cubic TiS2 [Fd-3m] (-2.25% biaxial strain in the (110) plane) was studied in OFR2, where its average volume per atom equals 18.5 Å3/atom. In the lab, unstrained TiS2 (C2/m) shows a volume of 39.12 Å³/atom (diffraction).

Within r²SCAN, V4TaCN4 [P3m1, No. 156] is found to have a N(E) within ~0.2 eV of E_F of 0.398 states/eV per atom.

Within r²SCAN, Ni7Co [Fm-3m, No. 225] is found to have a bulk modulus of 213 GPa.

BaAgP [P-6m2] (-4.5% uniaxial strain along [0001]) was studied in HSE06, where its average volume per atom equals 25.4 Å3/atom. Experiment gives unstrained BaAgP (P63/mmc) a volume of 25.76 Å³/atom (diffraction).

GaCoGe [F-43m, No. 216] was studied in GGA-PBEsol, where its average volume per atom equals 14.4 Å3/atom.

Within HISS, Sn8AuCuNi2 [I4/mmm, No. 139] is found to have a N(E) within ~0.4 eV of E_F of 0.317 states/eV per atom and a mixing energy relative to NiCuSn4 and NiAuSn4 in the P4/mmm structure of 2.390 meV atom⁻¹.

Cd4S3Te [Cmmm] was studied in r²SCAN, where its formation enthalpy equals -0.60 eV per atom.

Ga3GeCN3 [Pm, No. 6] (pressure: 4.5 GPa) was studied in r²SCAN, where its softest optical mode frequency at q = 0 (negative if unstable) equals 142.4 1/cm, its ⟨ε_∞⟩ equals 5.822 and its n_∞ (orientational average) equals 2.413.

Sn2Pt5 [P4/mmm, No. 123] was studied in LDA, where its N(E) within ~0.2 eV of E_F equals 0.202 states/eV per atom.

PdAuZn [I4mm] was studied in LAK, where its formation enthalpy equals -0.34 eV per atom.

Within BEEF-vdW, TiZrHfTeSe5 [P1, No. 1] is found to have a formation enthalpy of -1.16 eV per atom.

Within r²SCAN, CuIrMg4 [I422, No. 97] is found to have a N(E) within ~0.4 eV of E_F of 0.271 states/eV per atom.

Ag2GaBO4 [I-4] was studied in r²SCAN, where its average volume per atom equals 11.2 Å3/atom.

AuCu2Y2Ca [I4mm, No. 107] was studied in GGA-PBEsol, where its average volume per atom equals 21.4 Å3/atom.

Rb2Cs2Br3I [Cmmm, No. 65] was studied in PET-OMAD-S (machine-learned potential), where its formation enthalpy equals -1.80 eV per atom.

Within r²SCAN, Al2In3NSb4 [R3m, No. 160] is found to have a N(E) within ~0.2 eV of E_F of 0.133 states/eV per atom.

RbCdIrBr4Cl2 [C2] (+1.2% biaxial strain in the (100) plane) was studied in GGA-PBEsol, where its average volume per atom equals 32.5 Å3/atom.

AuSn2 [Pnnm] was studied in rev-vdW-DF2, where its N(E) within ~0.2 eV of E_F equals 0.322 states/eV per atom.

BePbN2 [I-42d] (on the lattice of BeGeN2) was studied in r²SCAN, where its calculated lowest direct bandgap equals 0.788 eV.

Sn2ScLa2 [Immm, No. 71] was studied in HSE06, where its average volume per atom equals 30.6 Å3/atom.

Hg2CeSr [P4/mmm, No. 123] was studied in PET-OMat-S (machine-learned potential), where its average volume per atom equals 30.2 Å3/atom.

NiPd2Sc3 [P4/mmm, No. 123] (uniaxial [110] strain of -3%) was studied in HSE06 (remark: without LO-TO splitting), where its highest-frequency Γ mode without LO–TO splitting equals 263 1/cm.

KH2I [Pmmn] was studied in PBEsol+D3(BJ), where its hole effective mass (harmonic mean over directions) equals 1.361 m0.

L12 Ir3Ta (pressure: 4 GPa) was studied in rSCAN, where its calculated VBM–CBM gap equals 0.00 eV.

Within PBEsol+DMFT, MoZrCrRu [P4mm] is found to have a largest screened d-shell local moment in the paramagnetic phase of 0.131 μB, a maximum short-time (τ = 0) d-shell moment of 1.893 μB and a mass enhancement factor of 1.153.

CsAuHgTe2 [Cmme] was studied in HSE06, where its average volume per atom equals 38.9 Å3/atom.

Zn2SrBaO2S2 [P3m1, No. 156] was studied in GGA-PBEsol, where its Debye temperature (elastic) equals 302.9 K.

Within r²SCAN+SOC, CuCa2Si [Fm-3m, No. 225] is found to have a formation enthalpy of -0.24 eV per atom.

Within r²SCAN, rock-salt magnesium telluride (pressure: 1 GPa) is found to have an average volume per atom of 25.8 Å3/atom. In experiments on MgTe (P63mc) at ambient pressure, the volume is 32.42 Å³/atom (diffraction).

Within PET-OMat-S (machine-learned potential), Ga5PtZr3 [P-62m, No. 189] is found to have a softest optical mode frequency at q = 0 (negative if unstable) of 83.65 1/cm.

stannite InMn2CuSe4 (biaxial ε_∥ = -2.25%, (001) plane) was studied in HSE06, where its average volume per atom equals 24.9 Å3/atom.

Within HSE06, AlInGe2 [P4/mmm, No. 123] (using the InAlSn2 cell parameters) (remark: doubtful: it relaxed to a cell whose proportions differ from the given one's by over 8%; without LO-TO splitting) is found to have a highest-frequency Γ mode without LO–TO splitting of 215 1/cm.